First-principles data

Y4SnN2S in P-6m2 by r2SCAN+SOC -> average volume per atom 19 Å³ per atom
L12 NbRu3, (111) plane strained biaxially by -2.4% by LDA -> average volume per atom 14 Å³ per atom
La2CuSbS5 in Ima2 by r2SCAN+D4 -> average volume per atom 21 Å³ per atom
Pt4AlGa3 in Im-3m by HSE06 -> average volume per atom 15 Å³ per atom
NbAl in P2_13 by optPBE-vdW -> average volume per atom 18 Å³ per atom
zinc metagermanate in Amm2, under uniaxial strain of +2.4% in the [010] direction by r²SCAN -> average volume per atom 14 Å³ per atom
HfTa2Al4 in I4/mmm by MS-B86bl -> average volume per atom 17 Å³ per atom
NaCl-type cadmium selenide by vdW-DF-cx -> average volume per atom 23 Å³ per atom; vs expt.: CdSe (P63mc): volume 28.05 Å³/atom (diffraction)